{"compound": "orthorhombic AgCu2O4", "space_group": "Imma", "system": "(010)-plane biaxial strain: -1.5%, cell clamped out of plane", "method": "DFT-r2SCAN", "mean nearest-neighbour (NN) spacing [Å]": 1.872, "shortest Cu nearest-neighbour distance [Å]": 1.847, "longest Cu bond length in the first coordination shell [Å]": 1.853}
{"compound": "Bi2BrClO2", "system": "2D form", "method": "DFT-PBEsol", "remark": "without LO-TO splitting", "highest Γ-point phonon frequency [cm-1]": 521}
{"compound": "hexagonal Ca2GeSnZn2", "space_group": "P-6m2", "method": "DFT-PBEsol", "volumetric mass density [g/cm^3]": 4.998, "mean nearest-neighbour (NN) spacing [Å]": 2.767, "length of lattice vector a [Å]": 4.429, "length of lattice vector c [Å]": 7.866, "average Ca-site bond length (12 nearest neighbors) [Å]": 3.226}
{"compound": "monoclinic CaFO", "space_group": "C2/m", "system": "(001) in-plane biaxial strain of +3.6%", "method": "mBEEF", "me* [m_0]": 1.36}
{"compound": "cubic Ba2MgS6U", "space_group": "Fm-3m", "method": "SevenNet-l3i5 (machine-learned potential)", "ΔEf [eV atom⁻¹]": -1.6}
{"compound": "UNI", "space_group": "P4/nmm", "method": "rVV10", "remark": "doubtful", "average DOS within approximately ±0.2 eV of the Fermi level [states/eV per atom]": 1.199, "degree of spin polarisation around EF [%]": 100}
{"compound": "tetragonal InLa2Pt4Si3", "space_group": "P-4m2", "system": "(001) in-plane biaxial strain of -1%", "method": "DFT-PBEsol", "remark": "doubtful", "average DOS within approximately ±0.2 eV of the Fermi level [states/eV per atom]": 0.517}
{"compound": "monoclinic CoSe8Zr4", "space_group": "C2/m", "method": "DFT-HSE06", "remark": "doubtful: it includes the strain energy of another functional's geometry", "ΔEf [eV atom⁻¹]": -1.4}
{"compound": "tetragonal AlMn2Si", "space_group": "I4/mmm", "system": "spin-unpolarized", "method": "DFT-PBEsol", "length of lattice vector a [Å]": 3.996, "length of lattice vector c [Å]": 5.651, "volumetric mass density [g/cm^3]": 6.071, "mean nearest-neighbour (NN) spacing [Å]": 2.447}
{"compound": "monoclinic germanium monosulfide (GeS)", "space_group": "P21/m", "method": "DFT (LDA)", "remark": "doubtful: it relaxed to a cell whose proportions differ from the given one's by over 8%", "ΔEf [eV atom⁻¹]": -0.4, "measured": "GeS (orthorhombic, Pnma): formation enthalpy = -69 kJ/mol"}
{"compound": "tetragonal NiPt2Zr", "space_group": "I4/mmm", "method": "HISS", "volume per atom [Å3/atom]": 15}
{"compound": "trigonal As3In4N", "space_group": "P3m1", "method": "PET-OMat-S (machine-learned potential)", "volume per atom [Å3/atom]": 26}
{"compound": "scheelite-type yttrium orthovanadate", "space_group": "I41/a", "system": "(100)-plane biaxial strain: +2.4%, cell clamped out of plane", "method": "DFT-PBEsol", "remark": "doubtful: two programs disagree under PBEsol", "energy relative to the unstrained structure [meV atom⁻¹]": 12.59}
{"compound": "orthorhombic MnPt6Zn5", "space_group": "Immm", "method": "SevenNet-0 (machine-learned potential)", "remark": "not the ground state", "volume per atom [Å3/atom]": 15}
{"compound": "tetragonal BCaLiN2", "space_group": "I-4m2", "method": "DFT-HSE06", "me* [m_0]": 0.54}
{"compound": "Ti3TaSn2", "space_group": "P-3m1", "method": "DFT-HSE06", "average DOS within approximately ±0.2 eV of the Fermi level [states/eV per atom]": 0.468}
{"compound": "monoclinic As3La4PPd2Pt2", "space_group": "Cm", "system": "atomic ordering with Cm symmetry", "method": "SevenNet-l3i5 (machine-learned potential)", "volume per atom [Å3/atom]": 22}
{"compound": "tetragonal AlNi12P3", "space_group": "P4/mmm", "system": "P = 6 GPa", "method": "r2SCAN+rVV10", "average DOS within approximately ±0.4 eV of the Fermi level [states/eV per atom]": 0.698}
{"compound": "tetragonal NiRu3", "space_group": "P4/mmm", "method": "DFT-PBEsol", "volume per atom [Å3/atom]": 13}
{"compound": "HfTiAsB", "space_group": "P63mc", "system": "on the lattice of HfTiAsP", "method": "LDA (VWN)", "average DOS within approximately ±0.2 eV of the Fermi level [states/eV per atom]": 0.422}
{"compound": "tetrataenite (FeNi)", "system": "-1.5% [100] uniaxial strain", "method": "DFT-PBEsol", "remark": "not the ground state", "average DOS within approximately ±0.4 eV of the Fermi level [states/eV per atom]": 1.247, "max. atomic spin moment ms [μB]": 2.300, "energy relative to the unstrained structure [meV atom⁻¹]": 2.166, "uniaxial tensile stress (negative in compression) [GPa]": -4.598, "measured": "unstrained FeNi (alloy, Fm-3m): ordered moment = 2.6 μB (for Fe, neutron diffuse scattering)"}
{"compound": "V2Ni5Pd5", "space_group": "Pmmm", "system": "on the lattice of Nb2Ni5Pd5", "method": "DFT-PBEsol", "average DOS within approximately ±0.4 eV of the Fermi level [states/eV per atom]": 1.193, "max. atomic spin moment ms [μB]": 0.004}
{"compound": "chloranil (C6Cl4O2)", "system": "(001) in-plane biaxial strain of +4.5%", "method": "r2SCAN+D3(BJ)", "volume per atom [Å3/atom]": 17, "measured": "unstrained C6Cl4O2 (P21/c): volume = 16.71 Å³/atom (123 K, diffraction)"}
{"compound": "rhombohedral CdPb2Se4Sn", "space_group": "R3m", "method": "DFT-r2SCAN", "ΔEf [eV atom⁻¹]": -0.6}